How well do first-principles methods describe ZrNiH (Cmcm)?

Volume. Calculations give 11.6 Å³/atom with DFT (PBE), 11.45 Å³/atom with r2SCAN meta-GGA and 11.32 Å³/atom with r2SCAN+rVV10. Experiment gives 11.76 Å³/atom (diffraction).